Crystal & Space group & Theory & Remark & Net magnetic moment [μB/atom] & lab value \\
\hline
Nb2Mn4O9 & P-3c1 & revPBE+D3 & D3 may have made this false; in its own antiferromagnetic order & 0.00 & - \\
KEuSiS4 & P21 & r2SCAN & - & 0.86 & - \\
ZrAu2 & I4/mmm & PBE & - & 0.04 & - \\
uranium tetraboride (UB4) & P4/mbm & revPBE & in its own antiferromagnetic order & 0.00 & - \\
cobalt(II) titanate (CoTiO3) & R-3 & RPBE & in its own antiferromagnetic order & 0.00 & - \\
ytterbium hexaboride (YbB6) & Pm-3m & PBEsol & - & 0.00 & - \\
distorted inverse spinel lithium copper vanadate & - & RPBE & it relaxed far from the starting structure; in its own antiferromagnetic order & 0.00 & saturation moment per atom = 0.1643 μB (single crystal, in a saturating field, along c, 1.3 K, pulsed-field magnetisation) \\
Au2V & Cmcm & SCAN & in its own antiferromagnetic order & 0.00 & - \\
hexagonal GaPtMn & P63/mmc & r2SCAN+rVV10 & - & 1.35 & saturation moment per atom = 0.8767 μB (Ni2In type, powder, 4 K, VSM magnetometry) \\
NiNb2O6 & Pbcn & LDA & in its own antiferromagnetic order & 0.00 & - \\
B2 ruthenium aluminide & - & revPBE+D3 & - & 0.00 & - \\
Heusler AlVMn2 & Fm-3m & r2SCAN & - & 1.05 & saturation moment per atom = 0.5 μB (L2_1 Heusler) \\
naquite (iron monosilicide) & - & optB88-vdW & - & 0.00 & FeSi (phase not stated): saturation moment per atom = 0.1 μB (5 K, disordered alloy, per Fe atom, magnetisation measurements) \\
HfRh3 & Pm-3m & B3LYP & - & 0.00 & - \\
perovskite potassium nickel trifluoride & Pm-3m & vdW-DF2 & in its own antiferromagnetic order & 0.00 & - \\
Co2Al5 & P63/mmc & vdW-DF3-opt2 & - & 0.00 & - \\
CuHg(SeO3)2 & P21/c & r2SCAN+D4 & in its own antiferromagnetic order & 0.00 & - \\
HgGdCsSe3 & Cmcm & optB88-vdW & in its own antiferromagnetic order & 0.00 & - \\
RhHf & Pm-3m & revPBE+D3 & - & 0.00 & - \\
Ga3Ce3Ge2O10S3 & P-62c & optB86b-vdW & - & 0.14 & - \\
C14 Cr2Ti & - & r2SCAN0 & - & 0.77 & - \\
corundum-type V2O3 & R-3c & r2SCAN0 & in its own antiferromagnetic order & 0.00 & - \\
cerium sesquioxide (Ce2O3) & P-3m1 & LDA & - & 0.40 & - \\
Mn2Mo3O8 & P63mc & PBEsol & - & 0.00 & - \\
cerium tetraboride (CeB4) & P4/mbm & PBE+D3 & - & 0.00 & - \\
hcp Ho & P63/mmc & HSE06+D3 & 4f moments left out & 0.65 & saturation moment per atom = 10.34 μB (low-temperature saturation magnetization) \\
ZnCr2Se4 & Fd-3m & LAK & - & 0.86 & saturation moment per atom = 0.8571 μB (spinel, 2 K, magnetisation) \\
CaTi2O4-type magnesium chromite & - & rVV10 & in its own antiferromagnetic order & 0.00 & - \\
trippkeite (copper(II) metaarsenite) & - & revPBE & it relaxed far from the starting structure; in its own antiferromagnetic order & 0.00 & saturation moment per atom = 0.15 μB (tetragonal trippkeite (schafarzikite type), 1.85 K, SQUID magnetization) \\
ZnCr2O4 & Fd-3m & PBE+U & in its own antiferromagnetic order & 0.00 & - \\
monoclinic bismuth manganite & C2/c & r2SCANh & - & 0.80 & saturation moment per atom = 0.72 μB (monoclinic perovskite) \\
Heusler AlTiCo2 & - & BEEF-vdW & - & 0.25 & saturation moment per atom = 0.177 μB (L2_1) \\